Simulation summary

Q: What does rVV10 give for AlB3N2Sb2 (#25)?
A: The calculated Eg is 0.00 eV.

Task: estimate the PBE+D3(BJ) result for O8SeSnTe (#156).
Answer: density ρ 4.338 g/cm³, mean nearest-neighbour distance 1.762 Å, cell length a 5.618 Å, unit-cell parameter c 6.349 Å and mean bond length between the Se site and its 4 nearest neighbours 1.666 Å

Q: What does GGA-PBEsol give for MnVZn6 (#123) (-0.8% biaxial strain in the (001) plane) (remark: doubtful)?
A: The density of states within about 0.2 eV of the Fermi energy is 0.411 states/eV per atom, the spin polarisation in the vicinity of the Fermi level is -0.81 %, the maximum local spin moment is 2.381 Bohr magnetons, the E_strain is 1.222 meV atom⁻¹ and the average in-plane normal stress (+ tensile, − compressive) is -1.457 GPa.

Task: estimate the DFT-LDA result for CoRuGeSi (P4mm) (-3% biaxial strain in the (110) plane).
Answer: volume 12.0 A^3/atom

Task: estimate the LAK result for HfO6Sn2Zr (#25) (remark: doubtful).
Answer: hole effective mass mh* harmonically averaged over directions 0.579 m_0

Q: What does rev-vdW-DF2 give for a sheet of GeSb2Se4 (+1% uniaxial strain in its plane, at right angles to a shortest lattice vector)?
A: The E_vac − EF is 5.04 eV.

Q: What does GGA-PBEsol give for AlGa4InP6 (#156)?
A: The hole effective mass mh* harmonically averaged over directions is 0.321 m_0.

Q: What does PET-OMAD-S (machine-learned potential) give for In2AlPSb2 (P3m1) (remark: without LO-TO splitting)?
A: The ω_max(Γ) is 317 cm^-1.

Q: What does GGA-PBE give for AgAuNb2Sc2 (#2) (P-1 order)?
A: The density of states within about 0.4 eV of the Fermi energy is 0.794 states/eV per atom and the energy per atom referenced to the Cm atomic arrangement is -6.409 meV atom⁻¹.

Task: estimate the GGA-PBEsol result for InSbSe4 (#65).
Answer: cell length a 8.876 Å, b lattice parameter 9.158 Å, unit-cell parameter c 4.059 Å, density ρ 5.561 g/cm³ and mean nearest-neighbour distance 2.682 Å

Q: What does PET-OMAD-S (machine-learned potential) give for Ca4Bi2O (I4/mmm)?
A: The C44 is 24.44 GPa, the polycrystalline Poisson's ratio ν (Hill average) is 0.233, the longitudinal wave velocity of the polycrystalline aggregate is 3.985 km s⁻¹, the vt (polycrystal) is 2.352 km s⁻¹ and the Debye temperature (elastic) is 262.9 K.

Q: What does GGA-PBEsol give for FeNa2O3 (#36) (+1% biaxial strain in the (001) plane, other dimensions held)?
A: The calculated Eg is 0.20 eV.

Task: estimate the DFT-LDA result for Ga2SeS (P-6m2) (remark: doubtful: it includes the strain energy of another functional's geometry).
Answer: formation energy per atom -0.62 eV/atom

Task: estimate the HSE result for 2H-aluminum nitride.
Answer: calculated Eg 5.34 eV
In experiments on it, the band gap is 6.2 eV (2H, 300 K).

Task: estimate the GGA-PBE result for Ge2N8Si3Sn (#6) (-1.2% biaxial strain in the (010) plane).
Answer: lowest ω_opt(Γ) (< 0 if imaginary) 91.12 cm^-1, ε∞ (isotropic average) 5.030 and n_avg (long-wavelength limit, mean over directions) 2.243

Q: What does GW (G0W0 from PBE) give for half-Heusler AsCoTi (#216) (at 10 GPa)?
A: The calculated Eg is 1.59 eV.

Task: estimate the GLLB-SC result for Ga3InN4 (#38) (-1.5% biaxial strain in the (010) plane, other dimensions held).
Answer: hole effective mass mh* harmonically averaged over directions 0.384 m_0

Task: estimate the SevenNet-l3i5 (machine-learned potential) result for LiNbO3 (C2/m).
Answer: volume 12.9 A^3/atom
In experiments on LiNbO3 (R3c), the volume is 10.62 Å³/atom (293 K, diffraction).

Task: estimate the rigid-ion Morse (force field) result for SnO2 (stannic oxide) (#137).
Answer: lowest ω_opt(Γ) (< 0 if imaginary) 76.73 cm^-1

Q: What does SevenNet-0 (machine-learned potential) give for willemite-II silicon nitride (+1% uniaxial strain along [001])?
A: The E_strain is 0.700 meV atom⁻¹ and the uniaxial stress σ (positive in tension) is 2.315 GPa.

Q: What does r²SCAN+rVV10 give for FeMn (#123) (remark: doubtful)?
A: The density of states within about 0.2 eV of the Fermi energy is 1.370 states/eV per atom and the ⟨vF⟩ is 3.329 10⁵ m/s.

Q: What does MACE-MPA-0 (machine-learned potential) give for Co2NiSn2 (#156)?
A: The C44 is 47.38 GPa.

Q: What does PBE+D3(BJ) give for a two-dimensional (2D) nanosheet of Hf2SSe3?
A: The ionization potential is 5.56 eV.

Task: estimate the r²SCAN result for a two-dimensional (2D) nanosheet of BiGaSeTe2.
Answer: ionization potential 5.60 eV

Task: estimate the GGA-PBEsol result for a sheet of BP.
Answer: lowest ω_opt(Γ) (< 0 if imaginary) 302.4 cm^-1

Task: estimate the DFT-LDA result for HfMoS4 (#187) (remark: doubtful).
Answer: density of states within about 0.2 eV of the Fermi energy 0.143 states/eV per atom

Q: What does GGA-PBE give for CuO (copper(II) oxide) (#131)?
A: The cell length a is 2.948 Å, the unit-cell parameter c is 5.160 Å, the density ρ is 5.891 g/cm³ and the mean nearest-neighbour distance is 1.959 Å.
As measured, CuO (tenorite, C2/c) has a density of 6450 kg/m³.

Task: estimate the r²SCAN result for a two-dimensional (2D) nanosheet of NbS4Se4TaZr2 (-0.75% biaxial strain in its plane) (remark: doubtful).
Answer: density of states within about 0.2 eV of the Fermi energy 0.443 states/eV per atom

Task: estimate the rSCAN result for a two-dimensional (2D) nanosheet of CdMoO6Se (-3% biaxial strain in its plane).
Answer: effective mass of electrons 1.54 m_0

Q: What does MACE-MPA-0+D3(BJ) (machine-learned potential) give for BiCl2CuSe (#63)?
A: The formation energy per atom is -0.68 eV/atom.

Q: What does GW (G0W0 from PBE) give for GaInO3 (#155)?
A: The calculated Eg is 2.59 eV.
Experiment gives GaInO3 (β-Ga2O3 type, C2/m) a band gap of 3.3 eV (approximate).

Q: What does GW (G0W0 from PBE) give for monoclinic indium monoselenide?
A: The calculated Eg is 1.57 eV.
Experiment gives InSe (phase not stated) a band gap of 1.2 eV (approximate).